DFT results

tetragonal Cu2SeBr (#122), (1 0 1) slab by r2SCAN+rVV10 -> work function 5.70 eV
1T-TaSe2 by r2SCAN+D4 -> bulk elastic modulus 39 GPa; vs measured: TaSe2 (phase not stated): bulk modulus = 44 GPa
tetragonal AgCu2AsTe4 (#121) by r²SCAN -> volumetric mass density 6.08 g/cm^3, ΔE vs. competing phases 16 meV atom⁻¹, cohesive energy 2.88 eV/atom, total DOS at the Fermi energy 0.16 per eV per atom
tetragonal Ti2Pd9Pb (#123) by r²SCAN -> volumetric mass density 11.29 g/cm^3, ΔE vs. competing phases 0 meV atom⁻¹, cohesive energy 4.64 eV/atom, total DOS at the Fermi energy 0.11 per eV per atom
tetragonal Sr2CaTi3O9 (#123) by r2SCAN+rVV10 -> E_form -3.51 eV/atom
cubic Hf2MoIn (#225) by r²SCAN -> volumetric mass density 11.97 g/cm^3, ΔE vs. competing phases 119 meV atom⁻¹, total DOS at the Fermi energy 0.52 per eV per atom
orthorhombic MoNi3 (#59) by r2SCAN+rVV10 -> volume per atom 11.4 Å³ per atom; vs measured: volume = 11.90 Å³/atom (diffraction)
KLuMnWO6 (P21) by r2SCAN+U -> G-modulus 47 GPa, Young's modulus E 119 GPa